Computed values

DFT-PBE predicts that TlInAsBr (Fmmm) has a unit cell dimension a of 7.253 Å, a lattice parameter b of 11.23 Å, a c-axis length of 12.29 Å, a mass density of 6.293 g/cm3, a ⟨dNN⟩ of 2.908 Å and a shortest bond length from In to its first coordination sphere of 2.674 Å.

DFT-r2SCAN predicts that Hf2Zr3CN4 (R-3m) (+1% biaxial strain in the (0001) plane) has a unit cell dimension a of 3.274 Å, a c-axis length of 39.38 Å, a mass density of 9.522 g/cm3, a ⟨dNN⟩ of 2.295 Å, a shortest bond length from N to its first coordination sphere of 2.289 Å and a largest N–ligand distance in the first coordination shell of 2.315 Å.

DFT-PBEsol predicts that sarcopside-type Ni3P2O8 has a unit cell dimension a of 5.770 Å, a lattice parameter b of 4.663 Å, a c-axis length of 10.06 Å, a mass density of 4.491 g/cm3, a ⟨dNN⟩ of 1.660 Å and a conventional unit cell angle β of 91.13 degrees. Experiment gives it a = 5.824, b = 4.694, c = 10.101 Å (on the paper's own axes).

DFT-PBE gives Sc4InGaN6 (C2/m) (-4.5% biaxial strain in the (001) plane) a unit cell dimension a of 15.69 Å, a lattice parameter b of 3.065 Å, a c-axis length of 5.729 Å, a mass density of 5.662 g/cm3, a ⟨dNN⟩ of 2.133 Å and a shortest bond length from N to its first coordination sphere of 2.085 Å.